Computed values

Task: estimate the r2SCAN result for WRe3S4Te4 (R3m, rhombohedral).
Answer: ρ_calc 8.742 g/cm³, mean nearest-neighbour (NN) spacing 2.495 Å, a 7.155 Å, length of lattice vector c 17.75 Å and ⟨dNN⟩ (W site, 3-fold coordination) 2.338 Å

Q: What does PBE give for MnOsSn (P6_3/mmc, hexagonal) (remark: doubtful: it includes the strain energy of another functional's geometry)?
A: The ΔEf is 0.36 eV/atom.

Q: What does LDA give for AlBNP (P-6m2, hexagonal)?
A: The calculated band-gap energy is 0.71 eV.

Q: What does PBEsol give for B2 CoFe (Pm-3m)?
A: The bulk modulus B is 215 GPa.
Experimentally, CoFe (Pm-3m) has a bulk modulus of 188 GPa (300 K).

Task: estimate the optB88-vdW result for alpha-Sn (Fd-3m).
Answer: volume 37.4 Å^3/atom
Experimentally, Sn (Fd-3m) has a volume of 34.19 Å³/atom (diffraction).

Task: estimate the PET-OMat-S (machine-learned potential) result for TiSi5C6 (P3m1, trigonal) (ε_[11-20] = -1%, uniaxial).
Answer: volume 10.9 Å^3/atom

Task: estimate the GW (G0W0@PBE) result for MgBe2N2 (P-3m1).
Answer: calculated lowest direct band-gap energy E_dir 6.712 eV

Task: estimate the PBE result for Li2AgAuPd2O4 (Pmm2, orthorhombic) (biaxial ε∥ = +1%, (100) plane).
Answer: calculated band-gap energy 0.22 eV